We ran revPBE+D3 on xenotime thulium(III) phosphate (remark: without LO-TO splitting) and found that its highest optical phonon frequency at Γ is 1038 cm^-1. As measured, TmPO4 (I41/amd) has a highest zone-centre phonon of 1065 cm⁻¹ (single crystal, 295 K, polarised Raman scattering).
When T′-neodymium copper oxide [#139] is calculated with HSE06+D3, the top Γ-point phonon frequency ν_max with the long-range dipole-dipole (LO-TO) correction is 636 cm^-1.
We ran r2SCAN+rVV10 on wurtzite cadmium(II) selenide (remark: the highest polar mode's) and found that its TO(Γ) frequency is 169 cm^-1. As measured, it has a zone-centre TO phonon of 170 cm⁻¹.
We ran B3LYP on Na2Be4(B2O5)(BO3)2 [#1] and found that its average volume per atom is 9.8 Å3/atom.
When heptachromium tricarbide (Cr7C3) [#62] is calculated with vdW-DF2, the enthalpy of formation is 0.05 eV/atom. In experiments on Cr7C3 (Pnma), the formation enthalpy is -149.2 kJ/mol (298 K, adiabatic oxygen combustion calorimetry).
When tetragonal lanthanum carbide [#139] is calculated with PET-MAD (a learned potential that was trained on r2SCAN), at its own relaxed structure and not DFT's, the enthalpy of formation is -0.32 eV/atom. Measurements on LaC2 (I4/mmm) find a formation enthalpy of -17 kcal/mol, or -0.246 eV/atom (298 K).
We ran HSE06 on diarsenic pentoxide (As2O5) [#19] and found that its calculated energy band gap is 3.72 eV.
When TbIG garnet is calculated with B3LYP (remark: 4f levels left out), the calculated Eg^dir is 3.46 eV.
When LiNbO3-type lithium metatantalate is calculated with HSE06, the lattice parameter a is 5.138 angstrom and the cell length c is 13.789 angstrom. As measured, it has a = 5.159, c = 13.745 Å (powder XRD).
We ran vdW-DF3-opt2 on hexagonal titanium diboride and found that its enthalpy of formation is -1.09 eV/atom. Experiment gives it a formation enthalpy of -328 kJ/mol (298 K, calorimetry).
We ran HSEsol on hcp Gd [P63/mmc] and found that its elastic constant C33 is 80.1 GPa, its elastic constant C44 is 26.6 GPa and its elastic constant C66 is 27.7 GPa. Experiment gives it a C33 of 71.91 GPa (hexagonal, single crystal, 298 K) and a C44 of 20.7 GPa (hcp, single crystal, 298 K).
We ran G0W0 and the Wannier-Mott model, for the lowest exciton, which may be dark or indirect on stibnite-type bismuth trisulfide (r2SCAN+rVV10 optimized structure) (remark: with the binding by the Wannier–Mott model) and found that its calculated optical gap is 1.95 eV. In experiments on it, the band gap is 1.3 eV (298 K).
When strontium dinitrate (Sr(NO3)2) [#205] is calculated with r2SCANh, the bulk modulus B0 is 37 GPa. Experimentally, Sr(NO3)2 (Pa-3) has a bulk modulus of 33.66 GPa (293 K, from ultrasonic elastic constants).
We ran MS2 on C-type lutetium(III) oxide and found that its enthalpy of formation is -3.58 eV/atom. In experiments on Lu2O3 (Ia-3), the formation enthalpy is -448.9 kcal/mol (body-centred cubic, 298.15 K).
We ran LAK on C15 HoIr2 and found that its enthalpy of formation is -0.91 eV/atom.
We ran AFQMC on cubic calcium zirconium trioxide (structure relaxed at the r²SCAN level) and found that its cohesive energy E_coh is 6.68 eV/atom.
When A15 Mo3Si [Pm-3n] is calculated with MS2, the average volume per atom is 14.5 Å3/atom. Experiment gives Mo3Si (Pm-3n) a volume of 14.61 Å³/atom (diffraction).
When Ta4AlC3 MAX phase is calculated with HSE06+D3 (remark: the same as without the splitting, since it is a metal in HSE06+D3), the top Γ-point phonon frequency ν_max with the long-range dipole-dipole (LO-TO) correction is 763 cm^-1.
When B1 tantalum(IV) carbide is calculated with MS2, the lattice parameter a is 4.443 angstrom. In experiments on it, a = 4.455 Å.
We ran optB86b-vdW on Heusler Rh2MnSn and found that its average volume per atom is 15.2 Å3/atom. As measured, Rh2MnSn (Fm-3m) has a volume of 15.27 Å³/atom (diffraction).
When BaGa2Si2O8 [C2/c] is calculated with r2SCAN0, the enthalpy of formation is -2.85 eV/atom.
We ran r2SCAN+rVV10 with independent particles and HSE06's gap, where absorption reaches 1 per μm on BiCdO2Cl [#11] (r2SCAN+rVV10 optimized structure) (remark: by direct transitions alone, 0.18 eV above the indirect gap) and found that its calculated optical gap is 4.35 eV.
We ran PBE+D3 on B20 PdGa and found that its enthalpy of formation is -0.69 eV/atom. Experimentally, it has a formation enthalpy of -143 kJ/mol, or -0.742 eV per atom (give or take 0.024, by high-temperature direct synthesis calorimetry).
When diamond-cubic germanium is calculated with vdW-DF3-opt2 (remark: the same as without the splitting, since it has no polar mode), the top Γ-point phonon frequency ν_max with the long-range dipole-dipole (LO-TO) correction is 278 cm^-1. As measured, Ge (Fd-3m) has a zone-centre LO phonon of 300 cm⁻¹ (diamond, degenerate with TO).